With GGA-PBEsol, we obtain for NiPtAl2 in P4/mmm (+1.6% uniaxial strain along [001], other dimensions held) a density of states N(E) averaged over approximately E_F ± 0.2 eV of 0.433 states/eV per atom and a mean Fermi velocity ⟨v_F⟩ of 6.362 10⁵ m/s.
Calculations on trigonal ScZrSnN in P-3m1, no. 164 (with the lattice vectors of ScTiSnN) with r2SCAN meta-GGA yield a density of states N(E) averaged over approximately E_F ± 0.2 eV of 0.303 states/eV per atom.
Calculations on monoclinic Ba₄Cu₂AsP in P2/m, no. 10 with HSE06 hybrid DFT yield a calculated bandgap of 1.1 eV.
With r2SCAN meta-GGA, we obtain for tetragonal Mg₃Cd₃Pt₄Au₂ in I4/mmm, no. 139 a density of states N(E) averaged over approximately E_F ± 0.4 eV of 0.264 states/eV per atom and a largest normal-mode wavenumber at the simulation cell's Brillouin-zone center of 263.6 cm^-1.
With GGA-PBEsol, we obtain for monoclinic Sr₂MnMgO₂Se₂ in Cm, no. 8 a magnetization M of 0.0 μB/atom.
Calculations on monoclinic HfPtSSe₃ in Pm, no. 6 with r2SCAN meta-GGA (remark: doubtful: it includes the strain energy of another functional's geometry) yield an E_form of -1.0 eV/atom.
Calculations on orthorhombic BaCdO₂ in Pnma, no. 62 with GGA-PBEsol yield a calculated minimum vertical band gap of 1.099 eV.
With HSE06 hybrid DFT, we obtain for tetragonal KBa₂SbO in P4/mmm, no. 123 an a of 5.396 Å, a unit cell dimension c of 5.272 Å, a mass density of 4.884 g/cm³ and a mean nearest-neighbour distance of 2.888 Å.
With HSE06 hybrid DFT, we obtain for monoclinic Na₇LiS₄ in Pm, no. 6 an E_form of -1.2 eV/atom.
Calculations on BaPdCuGa in R3m with GGA-PBEsol yield an average volume per atom of 23 Å3/atom.
In the lab, unstrained Ta2Ni (I4/mcm) shows a volume of 15.69 Å³/atom (diffraction). Calculations on CuAl2-type Ta2Ni in I4/mcm (+1% biaxial strain in the (100) plane) with SevenNet-l3i5 (machine-learned potential) yield an average volume per atom of 16 Å3/atom.
Calculations on monoclinic ZrSeHI in Cm, no. 8 with DFT-LDA yield an average volume per atom of 20 Å3/atom.
Calculations on orthorhombic VTa in Cmmm, no. 65 (with the lattice vectors of VMo) with GGA-PBEsol yield a room-temperature resistivity of 19 μΩ cm.
With GGA-PBEsol, we obtain for MgLu2Zn in P4/mmm a mean ρ_0 × λ over crystal directions of 14.30 10⁻¹⁶ Ω m², a basal-plane ρλ of 17.64 10⁻¹⁶ Ω m², a ρλ product along [001] of 10.37 10⁻¹⁶ Ω m², a ν_VRH of 0.286, a v_L (polycrystal) of 3.372 km s⁻¹ and a transverse sound velocity v_t of the polycrystalline aggregate of 1.847 km s⁻¹.
With GGA-PBEsol, we obtain for Mg2La2Ag3AuAl2 in C2 an E_form of -0.4 eV/atom.
Calculations on cubic Ba₂AlAsO₆ in Fm-3m, no. 225 with TASK (remark: doubtful) yield a directionally averaged hole effective mass (harmonic mean) of 1.085 mₑ.
With SevenNet-l3i5 (machine-learned potential), we obtain for PtIn2 in Fm-3m (+3% shear strain between [110] and [001]) an elastic strain energy of 1.140 meV atom⁻¹ and a shear stress of 0.534 GPa.
With GGA-PBEsol, we obtain for tetragonal TiNbRu₂ in P4/mmm, no. 123 (remark: without LO-TO splitting) a highest optical phonon frequency at Γ of 258 cm^-1.
Calculations on Mo4S3Se2Te3 in P3m1 with optB88-vdW yield an average volume per atom of 22 Å3/atom.
With BEEF-vdW, we obtain for tetragonal SrAgO₂ in P4/mmm, no. 123 (+1.6% [001] uniaxial strain) a density of states N(E) averaged over approximately E_F ± 0.2 eV of 0.170 states/eV per atom, a mean Fermi velocity ⟨v_F⟩ of 7.734 10⁵ m/s, an elastic strain energy of 1.334 meV atom⁻¹ and a longitudinal stress in uniaxial tension (+) or compression (−) of 1.898 GPa.
With rev-vdW-DF2, we obtain for delafossite RhPdO₂ (-2% [11-20] uniaxial strain) a density of states N(E) averaged over approximately E_F ± 0.2 eV of 0.172 states/eV per atom and a mean Fermi velocity ⟨v_F⟩ of 5.123 10⁵ m/s.
With r2SCAN meta-GGA, we obtain for wurtzite CdO a lowest optical-branch frequency at the BZ center (negative for an imaginary mode) of 58.75 cm^-1.
With HSE06 hybrid DFT, we obtain for orthorhombic Pt₄AgTiCu₄ in Pmmm, no. 47 (under 10 GPa) a density of states N(E) averaged over approximately E_F ± 0.2 eV of 0.304 states/eV per atom.
With DFT-LDA, we obtain for MgZr3N in Pm-3m (remark: without LO-TO splitting) a highest optical phonon frequency at Γ of 560 cm^-1.
Calculations on tetragonal MoSbBi in I4/mmm, no. 139 ((001)-plane biaxial strain: +1.5%) with N12 yield a calculated bandgap of 0.0 eV.
With r2SCAN meta-GGA, we obtain for orthorhombic SrCa₂SSe₂ in Immm, no. 71 an ε(0) of 11.
Calculations on tetragonal Fr₂NbSeBr₅ in I4mm, no. 107 with GGA-PBEsol (remark: without LO-TO splitting) yield a highest optical phonon frequency at Γ of 334 cm^-1.
Calculations on hexagonal TaAu₂Al in P6₃/mmc, no. 194 (with the lattice vectors of ZrAu₂Al) with r2SCAN meta-GGA yield a density of states N(E) averaged over approximately E_F ± 0.2 eV of 0.519 states/eV per atom.
Experimentally, ZrO2 (cubic fluorite, Fm-3m) at ambient pressure has a thermal conductivity of 2.09 W/(m K). Experimentally, ZrO2 (phase not stated) at ambient pressure has a thermal conductivity of 0.0195 W/(cm K) (ceramic, 298 K) and a thermal conductivity of 1.98 W/(m K) (ceramic). Calculations on rutile-type ZrO₂ (under 2 GPa) with r2SCAN meta-GGA yield a lowest optical-branch frequency at the BZ center (negative for an imaginary mode) of 109.3 cm^-1, an average lattice thermal conductivity at 300 K of 19.76 W/mK, a κ_L perpendicular to c at 300 K of 17.86 W/mK, a c-axis phonon thermal conductivity κ_ph at T = 300 K of 23.58 W/mK and a Tr(κ_L)/3 at 300 K with zero isotopic mass variance of 20.06 W/mK.
With r2SCAN meta-GGA, we obtain for 4H-SiC ((0001)-plane biaxial strain: -3.6%) an elastic strain energy of 57.13 meV atom⁻¹ and a mean biaxial stress (tension positive) of -26.27 GPa.
Calculations on hexagonal Ti₄ZnInN₂ in P-6m2, no. 187 (-1% [1-100] uniaxial strain) with GGA-PBEsol yield a lowest optical-branch frequency at the BZ center (negative for an imaginary mode) of 78.46 cm^-1.
Calculations on tetragonal CsK₄CuO₂Se in P4/mmm, no. 123 with r²SCAN+D3(BJ)-ATM yield an E_form of -1.2 eV/atom.